* cubic Be4CdCu in F-43m, neutral copper monovacancy, 24-atom cell, chemical potentials of the pure elements: r²SCAN (remark: doubtful: it includes the strain energy of another functional's geometry) formation energy 0.99 eV
* (010) orthorhombic MoSi8Ta2W surface in Cmm2, 12.0 Å thin film: r²SCAN mean distance to the nearest neighbour 2.538 Å, distance between the film's outermost nuclei 10.34 Å, shortest distance between two atoms 2.491 Å
* wurtzite copper(I) chloride in P6_3mc: GGA-PBE volume 20.1 Å³/atom; vs experimental value: volume = 21.25 Å³/atom (diffraction)
* Ag4SeTe in Pc: GGA-PBEsol bulk modulus 72 GPa
* trigonal S4SnTi in P-3m1, nitrogen substituting for sulfur (next to 3 Ti), biaxial ε∥ = -0.8% on (0001), doping level 1/16: HSE06 calculated widest gap near the Fermi level 0.652 eV, calculated gap between filled and empty levels 0.409 eV, net spin moment of the cell 1 μB, largest spin moment on one atom 0.334 μB
* monoclinic SSeSn in C2/m: PBE+D3(BJ) formation energy -0.46 eV/atom
* CHf2Sn MAX phase: LDA (VWN) density of states within about 0.4 eV of the Fermi level 0.348 states/eV per atom
* trigonal PtSSe in P-3m1, atomically thin sheet, 3 monolayers: PBE+D3(BJ) calculated band gap 0.24 eV
* MgSnAs2 in R3m: GGA-PBEsol (remark: doubtful) density of states within about 0.4 eV of the Fermi level 0.125 states/eV per atom
* monoclinic CdGa2In2MgO8 in Pm: MACE-MPA-0+D3(BJ) (machine-learned potential) bulk modulus 145 GPa
* trigonal ordered In0.5Al0.5N in P3m1, neutral nitrogen monovacancy (next to 1 Al and 3 In), 36-atom supercell: optB88-vdW (remark: doubtful) net spin moment of the cell 0.398 μB, largest spin moment on one atom 0.021 μB
* Ga3AlAs4 in P1, neutral As vacancy (site 4 of 4), under +1% of biaxial strain in the (001) plane ({311} on the underlying cubic axes), 32-atom cell: GGA-PBEsol mean outward shift of the defect site's first shell of neighbours -0.236 Å, largest shift of a host atom 0.574 Å
* (10-11) trigonal AgIn2 surface in P-3m1, 8.1 Å thin film: GGA-PBE surface energy 0.48 J/m2
* rock-salt TiN in Fm-3m, (110) surface, 4.5 Å film: WC density of states within about 0.2 eV of the Fermi level 0.554 states/eV per atom
* WMoN2 in P63/mmc, (11-20) surface, 4.3 Å film: PW91 work function 4.01 eV
* tetragonal BaS2Te in P-42_1m: MACE-MPA-0+D3(BJ) (machine-learned potential) volume 27.0 Å³/atom
* (10-10) 1T-nickel ditelluride surface, 16.6 Å thin film: GGA-PBEsol mean distance to the nearest neighbour 2.519 Å, distance between the film's outermost nuclei 15.19 Å, shortest distance between two atoms 2.491 Å
* hexagonal Mo3Se2Te6W in P-6m2, bromine substituting for selenium, 1-in-6 replacement: PET-OMat-S (machine-learned potential) (remark: doubtful: it includes the strain energy of another functional's geometry) substitution energy 0.64 eV
* (001) rutile molybdenum dioxide surface, 6.3 Å thin film: PET-OMat-S (machine-learned potential) (remark: doubtful: the cells may differ in a second way, such as a distortion that only some of them made, so their differences needn't come from the stated change) surface energy 1.45 J/m2
* Ga4AlAs5 in R3m: GGA-PBE lattice constant a 4.064 Å, lattice constant c 49.72 Å, density 4.768 g/cm³, mean distance to the nearest neighbour 2.486 Å, shortest distance between two atoms 2.483 Å
* TiSiO4 in P2, neutral O vacancy (site 6 of 6), 36-atom cell, from the pure elements: RPBE (remark: doubtful: it includes the strain energy of another functional's geometry) formation energy 4.94 eV
* 1T-platinum diselenide in P-3m1, atomically thin sheet, 4 monolayers: rev-vdW-DF2 (remark: doubtful) density of states within about 0.2 eV of the Fermi level 0.145 states/eV per atom
* BrCl2Fe2I5Mg2, atomically thin sheet: r²SCAN largest spin moment on one atom 3.534 μB, energy of mixing from MgFeClBr3 and MgFeClI3 as such sheets -4.082 meV/atom
* (001) monoclinic Au3Cd2 surface in C2/m, 4.7 Å thin film: PW91 (remark: doubtful: the k-mesh, or the interpolation on it, may be too coarse) density of states within about 0.2 eV of the Fermi level 0.285 states/eV per atom